ordered PbS0.8Se0.2 (space group C2/m), (010) facet, 4.3 Å thin film by PET-OMat-S (machine-learned potential) => surface energy 0.18 J m-2
NaCl-type magnesium selenide by r2SCAN => bulk modulus B_0 67 GPa [experimental value: bulk modulus 62.8 GPa (powder, energy-dispersive X-ray diffraction under pressure)]
PbCdSe2 (space group Pmn21) by PBEsol => lowest zone-centre optic mode frequency (negative when imaginary) 31.98 cm⁻¹
Ca3NAs (space group Pnma), (001) facet, 6.7 Å thin film by PBEsol => average nearest-neighbor distance 2.409 angstrom, geometric slab thickness excluding atomic radii 5.583 angstrom, shortest interatomic distance d_min 2.191 angstrom
Ag2As2S3Se3 (space group Cm) by PBE => DOS within ~0.4 eV of E_F 0.277 states/eV per atom
L12 PtCu3, (111) facet, 8.6 Å thin film by PET-MAD-S 1.6 (machine-learned potential) => surface energy 1.70 J m-2
TiSnSe4 (space group Imma), (110) surface, 10.4 Å film by PBE (remark: doubtful: it includes the strain energy of another functional's geometry) => surface energy 0.17 J m-2
arsenic(III) selenide (space group R-3m) by PET-OMAD-S+D3(BJ) (machine-learned potential) => E_form -0.13 eV/atom [experimental value: As2Se3 (rhomb): formation enthalpy -102.5 kJ/mol (298 K)]
W2CuAl5 (space group Cmmm), Cu-site Li, +1.6% biaxial strain in the (110) plane, 1/4 doping by PET-OMat-S (machine-learned potential) => substitution energy E_sub 0.15 eV
ordered Mg0.75Zn0.25O (space group C2/m), O-site N (next to 5 Mg and 1 Zn), doped with 6.25% nitrogen by PBE => net magnetic moment of the simulation cell (spin only) 1 μ_B, largest single-site spin moment (m_max) 0.380 μ_B
γ-tin(II) fluoride, (001) facet, 8.2 Å thin film by HSE06@PBE => E_vac − E_CBM 1.85 eV
MgCd3Zn4O8 (space group P3m1) by MACE-MPA-0 (machine-learned potential) => atomic volume 14.0 Å³/atom
Zn2In2S5 (space group P63mc), sheet, 1 layer by PBE+D3(BJ) => average nearest-neighbor distance 2.391 angstrom, thickness between the outermost atoms 12.67 angstrom, a-axis lattice constant 3.858 angstrom
YB2C2 (space group P4/mbm), Y-site Ta, site fraction 1/8 by rev-vdW-DF2 => DOS within ~0.4 eV of E_F 0.159 states/eV per atom
ordered Hf0.25Ti0.75Si (space group Pm), Si-site Ge (site 4 of 4), doped with 6.25% germanium by rev-vdW-DF2 => DOS within ~0.4 eV of E_F 0.399 states/eV per atom
ScIn3Ga2N6 (space group Cm) by PET-OMAD-S (machine-learned potential) => G_H 57.28 GPa, E_VRH 151.8 GPa, maximum zone-centre vibrational frequency of the computational cell 629.8 cm⁻¹